First-principles data

formula  space group  case  method  remark  result  experiment
monoclinic V2Sn3S10  C2/m  -  rVV10  -  electronic density of states near the Fermi level (within about 0.4 eV) 0.386 states/eV per atom; spin polarisation in the vicinity of the Fermi level 54.99 %; modulus of rigidity (Hill average) 20.60 GPa; aggregate Young's modulus Y (VRH) 52.50 GPa; maximum site-projected spin moment 0.953 μ_B; Voigt-Reuss-Hill Poisson ratio ν_VRH 0.274  -
monoclinic Au2Pd3Sn2  C2/m  (001)-oriented surface, 6.5 Å thick layer  r²SCAN  -  work function Φ 4.52 eV  -
monoclinic Ca3Y3AsP2S3  Cm  -  GGA-PBEsol  -  atomic volume 22.8 Å³/atom  -
C40 molybdenum disilicide  -  Hf-on-Mo substitution (Hf_Mo), substitution level 1/9  BEEF-vdW  -  substitutional energy 0.31 eV  -
tetragonal RhPdAs  P4/nmm  (100)-oriented surface, 5.8 Å thick layer  GGA-PBEsol  -  surface energy σ 1.49 J/m²  -
hexagonal Ti3Cu4Si2  P-62m  (10-10)-oriented surface, 10.5 Å thick layer  HSE  -  theoretical band-gap energy 0.00 eV  -
tetragonal BaAl2S4 (barium thioaluminate)  P4/nbm  neutral native Al interstitial (Al_i), calculated in a cell of 28 atoms  HSE  -  maximum host-atom displacement 0.304 Å  -
trigonal Nb3WCN3  P3m1  -  BEEF-vdW  doubtful: it includes the strain energy of another functional's geometry  enthalpy of formation -0.81 eV/atom  -
L21 TbPd2Sn  -  (110)-oriented surface, 4.7 Å thick layer  PET-OMat-S (machine-learned potential)  -  surface energy σ 0.79 J/m²  -
monoclinic Nb5TiC6  C2/m  (010)-oriented surface, 9.4 Å thick layer  BEEF-vdW  doubtful: it includes the strain energy of another functional's geometry  surface energy σ 3.20 J/m²  -
tetragonal Rh3Si  I4/mcm  -  r²SCAN  -  electronic density of states near the Fermi level (within about 0.2 eV) 0.814 states/eV per atom  -
tetragonal Sc5AuAl4  P4/mmm  (110)-oriented surface, 9.5 Å thick layer  r²SCAN  -  electronic density of states near the Fermi level (within about 0.2 eV) 0.695 states/eV per atom  -
hexagonal Nb4ZnSnC2  P-6m2  Cu-on-Zn substitution (Cu_Zn), substitution level 1/4  GGA-PBEsol  -  substitutional energy 0.68 eV  -
trigonal SrLaAg2Ge2  P-3m1  (11-20)-oriented surface, 6.8 Å thick layer  EV93  -  electronic density of states near the Fermi level (within about 0.2 eV) 0.726 states/eV per atom  -
trigonal MgCd4ZnTe6  P3m1  Sb-on-Te substitution (Sb_Te) (site 5 of 6), Sb doping level: 16.7%  LDA+U  doubtful  cell spin magnetic moment 0.161 μ_B; maximum site-projected spin moment 0.052 μ_B  -
Hf3NbCN2  I4mm  (100) surface, 11.2 Å film  MACE-MPA-0 (machine-learned potential)  -  surface energy σ 1.70 J/m²  -
Ag2Te3  Immm  (010) surface, 8.7 Å film  GGA-PBEsol  -  theoretical band-gap energy 0.00 eV  -
tetragonal SrNi2Sb2  P4/nmm  neutral missing Sr atom (v_Sr), calculated in a cell of 30 atoms  r2SCAN+rVV10  -  electronic density of states near the Fermi level (within about 0.4 eV) 0.594 states/eV per atom  -
TiPtPd  Pnma  -  r²SCAN  -  electronic density of states near the Fermi level (within about 0.4 eV) 0.593 states/eV per atom  -
rhombohedral Hf3N4 (hafnium(IV) nitride)  R-3m  (10-11)-oriented surface, 14.6 Å thick layer  HSE  -  theoretical band-gap energy 1.90 eV  bulk Hf3N4 (I-43d): band gap 2.05 eV (soft X-ray absorption and emission spectroscopy)
hexagonal CoIn8  P-62m  (10-10)-oriented surface, 20.2 Å thick layer  HSE  -  electronic density of states near the Fermi level (within about 0.2 eV) 0.400 states/eV per atom  -
rhombohedral SnS2 (tin(IV) sulfide)  R-3m  Mg-on-Sn substitution (Mg_Sn) (site 1 of 2), substitution level 1/12  rVV10  -  substitutional energy 0.32 eV  -
W3GeSi5  Fmm2  -  r2SCAN+D3(BJ)  -  electronic density of states near the Fermi level (within about 0.4 eV) 0.115 states/eV per atom  -
orthorhombic La2Pt3As  Fmmm  Zn-on-As substitution (Zn_As), substitution level 1/6  vdW-DF2  -  electronic density of states near the Fermi level (within about 0.4 eV) 0.532 states/eV per atom  -